Simulation summary

Compound & Space group & Case & Method & Remark & Highest Γ-point phonon frequency [cm⁻¹] & experiment \\
\hline
thortveitite-type In2Ge2O7 & C2/m & -0.5% uniaxial strain along [001] & GGA-PBEsol & without LO-TO splitting & 981 & - \\
anatase-type zirconium oxide & - & - & r²SCAN & without LO-TO splitting & 619 & ZrO2 (monoclinic, P21/c): highest zone-centre phonon 757 cm⁻¹ (highest Raman-active mode, Raman spectroscopy) \\
GeSiO4 & Cmmm & on the lattice of SnSiO4 & WC & without LO-TO splitting & 704 & - \\
Ru4Pt & P-3m1 & - & PET-OMat-S (machine-learned potential) & without LO-TO splitting & 261 & - \\
TlKPb2I6 & P4/mmm & on the lattice of CsKPb2I6 & GGA-PBEsol & without LO-TO splitting & 122 & - \\
Fe2Pt3Pd3 & P4mm & - & EAM (force field) & without LO-TO splitting & 224 & - \\
ordered In0.5Al0.5Sb & P3m1 & - & r²SCAN & without LO-TO splitting & 307 & - \\
K3NaS2O8 & P-3m1 & at 7.5 GPa & GGA-PBEsol & without LO-TO splitting & 1200 & - \\
RuNiSi4 & R-3m & - & MACE-MPA-0 (machine-learned potential) & without LO-TO splitting & 343 & - \\
LiTaO3 & Cmcm & - & GGA-PBEsol & without LO-TO splitting & 878 & - \\
GaYN2 & Pmc2_1 & - & GGA-PBE & without LO-TO splitting & 634 & - \\
HP3-silicon(IV) sulfide & - & - & GGA-PBE & without LO-TO splitting & 526 & SiS2 (bulk chain structure of edge-sharing tetrahedra, Ibam): highest zone-centre phonon 630 cm⁻¹ (Raman) \\
NaPSeTe & P3m1 & - & GGA-PBEsol & without LO-TO splitting & 382 & - \\
L12 MnNi3 & Pm-3m & - & GGA-PBEsol & without LO-TO splitting & 300 & - \\
epsilon-zirconium(II) hydride & I4/mmm & - & MACE-MPA-0 (machine-learned potential) & doubtful: it relaxed to a cell whose proportions differ from the given one's by over 8%; without LO-TO splitting & 1185 & - \\
platinum monosilicide (PtSi) & P2_13 & on the lattice of CoSi & GGA-PBE & without LO-TO splitting & 513 & - \\
HgSnBi2 & R3m & - & PET-OMat-S (machine-learned potential) & without LO-TO splitting & 144 & - \\
gamma-aluminium hydride & - & -1% uniaxial strain along [100] & GGA-PBEsol & without LO-TO splitting & 2058 & - \\
Ir3In & Pm-3m & - & r²SCAN & without LO-TO splitting & 202 & - \\
ordered Sr0.5Ca0.5PbS3 & I-42m & - & MACE-MPA-0 (machine-learned potential) & without LO-TO splitting & 499 & - \\
dilithium oxide (Li2O) & Pn-3m & - & PBE+D3 & without LO-TO splitting & 782 & Li2O (antifluorite, Fm-3m): highest zone-centre phonon 520 cm⁻¹ (powder, Raman spectroscopy) \\
BO2N & - & sheet, -0.5% uniaxial strain in its plane, at right angles to a shortest lattice vector & SevenNet-0 (machine-learned potential) & without LO-TO splitting & 1046 & - \\
ScSb3STe5 & R3m & - & MACE-MPA-0+D3(BJ) (machine-learned potential) & without LO-TO splitting & 230 & - \\
Cu3NiAl4 & R3 & - & EAM (force field) & without LO-TO splitting & 300 & - \\
KLiSnN2 & P-4m2 & +1% biaxial strain in the (100) plane, other dimensions held & GGA-PBEsol & without LO-TO splitting & 548 & - \\
GeSi5 & P3m1 & - & LDA & without LO-TO splitting & 511 & - \\
AuAlTe2 & P-3m1 & - & MACE-MPA-0 (machine-learned potential) & without LO-TO splitting & 195 & - \\
RbCaBr2I & Pmma & on the lattice of CsCaBr2I & GGA-PBE & without LO-TO splitting & 185 & - \\
AlB2N3 & Cm & +1% uniaxial strain along [001] & GGA-PBE & without LO-TO splitting & 1279 & - \\
LiBiSCl2 & Cmcm & - & SevenNet-l3i5+D3(BJ) (machine-learned potential) & without LO-TO splitting & 442 & - \\
ordered AlAs0.5Sb0.5 & R3m & - & GGA-PBE & without LO-TO splitting & 346 & - \\
tetragonal hafnium dioxide & - & +1% uniaxial strain along [001] & PET-OMAD-S (machine-learned potential) & without LO-TO splitting & 656 & unstrained HfO2 (P21/c): highest zone-centre phonon 773 cm⁻¹ (Raman scattering) \\